First-principles data

| Crystal | Space group | Case | lab value | Functional | Remark | Result |
|---|---|---|---|---|---|---|
| ScAl3N4 | Cm | - | - | r2SCAN meta-GGA | - | atomic volume 11.3 A^3/atom |
| F7Li3Ni3O | R3m, #160 | - | - | PBE+U | - | magnetization M 0.43 μB per atom |
| Ga2PdPt | P4/mmm, #123 | - | - | DFT (PBEsol) | - | density of states within about 0.2 eV of the Fermi energy 0.347 states/eV per atom; average Fermi velocity 8.363 10⁵ m/s |
| Al2As3Ga | I-4m2, #119 | +2% equibiaxial strain in (110) | - | DFT-LDA | - | atomic volume 22.8 A^3/atom |
| ordered Ba0.5Sr0.5ZrO3 | Fm-3m, #225 | - | - | DFT (PBEsol) | - | me* 0.48 m0 |
| ordered Ge0.4Si0.6 | R-3m, #166 | +1.5% equibiaxial strain in (11-20) | - | PET-OMAD-S (machine-learned potential) | - | atomic volume 21.5 A^3/atom |
| In3P2As | C2221 | - | - | HSE06 hybrid DFT | doubtful: it includes the strain energy of another functional's geometry | ΔE relative to the C222 configuration -1.072 meV atom⁻¹ |
| ordered Zr0.75Ti0.25Zn2 | R3m, #160 | +0.75% uniaxial strain parallel to [0001] | - | r2SCAN meta-GGA | - | atomic volume 16.1 A^3/atom |
| HgCdSe2 | P3m1 | on the lattice of HgZnSe2 | - | PBE+D3 | without LO-TO splitting | highest phonon wavenumber at q = 0 (without LO–TO splitting) 230 1/cm |
| ordered Ta0.5Nb0.5Co2 | P-3m1, #164 | +1% equibiaxial strain in (0001) | - | MACE-MPA-0 (machine-learned potential) | - | atomic volume 12.9 A^3/atom |
| Fe2PAsSe6 | Cm | - | - | rev-vdW-DF2 | - | density of states within about 0.2 eV of the Fermi energy 0.724 states/eV per atom |
| B1 MgO | - | - | highest zone-centre phonon = 396.5 cm⁻¹ (rocksalt, single crystal, 295 K, infrared reflectance) | PBE+D3(BJ) | without LO-TO splitting | highest phonon wavenumber at q = 0 (without LO–TO splitting) 404 1/cm |
| Al2GaP3 | P3m1, #156 | - | - | GFN1-xTB (tight binding) | - | atomic volume 21.8 A^3/atom |
| ordered Ge1.5Si1.5N4 | Imm2, #44 | -2% equibiaxial strain in (001) | - | PET-OMAD-S (machine-learned potential) | - | strain energy 11.55 meV atom⁻¹; average in-plane stress (tensile positive) -10.40 GPa |
| ordered SnZr0.5Ti0.5O3 | P4/mmm, #123 | - | - | rSCAN | - | calculated band-gap energy 1.38 eV |
| Cd8CsY | C2/m, #12 | - | - | DFT (PBE) | - | mean distance between the Cd site and its first-shell neighbors 3.099 Å |
| GeMgO2 | P4/nmm, #129 | - | - | HSE06@PBE | - | calculated band-gap energy 2.08 eV |
| Bi2S3 | - | sheet | - | PBE+D3 | - | me* 0.15 m0 |
| AsGa3NP | Imm2, #44 | - | - | PET-MAD-S 1.6 (machine-learned potential) | - | formation energy per atom -0.30 eV atom⁻¹ |
| FeMn2Ni | P2/m, #10 | +0.8% equibiaxial strain in (001) | - | MEAM (force field) | - | strain energy 1.225 meV atom⁻¹; average in-plane stress (tensile positive) 2.020 GPa |
| ordered AlP0.5As0.5 | Pmn21, #31 | -0.8% equibiaxial strain in (001) | - | DFT (PBEsol) | - | unit-cell edge length a 3.903 Å; b-axis length 6.760 Å; lattice parameter c 6.485 Å; ρ_calc 3.103 g/cm³; mean distance to the closest neighbouring atom 2.379 Å; min. Al–1NN distance 2.358 Å |
| Ge3Pb3Sn4 | Imm2, #44 | - | - | MACE-MPA-0 (machine-learned potential) | - | Hill shear modulus 8.91 GPa; E_Hill 24.51 GPa; Poisson's ratio from the Hill-averaged bulk and shear moduli 0.376; longitudinal sound speed in the polycrystalline material 2.628 km/s; isotropic aggregate VS 1.171 km/s; elastic Debye temperature θD 121.9 K |
| In4NSb3 | P-4m2, #115 | - | - | DFT (PBEsol) | - | bulk modulus 54 GPa |
| InO4ScZn | R3m, #160 | - | - | PET-OMat-S (machine-learned potential) | - | atomic volume 13.1 A^3/atom |
| Hf5N8Si | R-3m, #166 | - | - | MACE-MPA-0+D3(BJ) (machine-learned potential) | - | formation energy per atom -1.56 eV atom⁻¹ |
| O6Pb2SnZr | P4/mmm, #123 | keeping the Pb2TiSnO6 lattice | - | DFT (PBE) | - | mean distance to the closest neighbouring atom 2.181 Å; ⟨dNN⟩ (Zr site, 6-fold coordination) 2.033 Å |
| Hf3P2Se2S | Amm2 | at 4.5 GPa | - | DFT (PBE) | doubtful | density of states within about 0.2 eV of the Fermi energy 0.170 states/eV per atom |
| AlCHfNb | P-3m1, #164 | +1.5% uniaxial strain parallel to [0001] | - | r2SCAN meta-GGA | - | density of states within about 0.2 eV of the Fermi energy 0.325 states/eV per atom; strain energy 2.671 meV atom⁻¹; axial stress under uniaxial loading (tensile positive) 3.671 GPa |
| FePdB2 | Amm2 | +1.2% biaxial strain in the (001) plane | - | DFT (PBE) | - | magnetization M 0.37 μB per atom |
| CoCu2Ni2 | R-3m, #166 | (0001) in-plane biaxial strain of -1.5%, no out-of-plane cell relaxation | - | DFT (PBEsol) | - | mean distance to the closest neighbouring atom 2.428 Å; min. Cu–1NN distance 2.434 Å; maximum distance from Cu to its first-shell neighbors 2.515 Å |
| AgCr2CuSe4 | Cm, #8 | - | - | MACE-MPA-0 (machine-learned potential) | without LO-TO splitting | highest phonon wavenumber at q = 0 (without LO–TO splitting) 256 1/cm |
| GeSb2Te4 | R-3m, #166 | - | - | DFT-LDA | - | density of states within about 0.2 eV of the Fermi energy 0.333 states/eV per atom |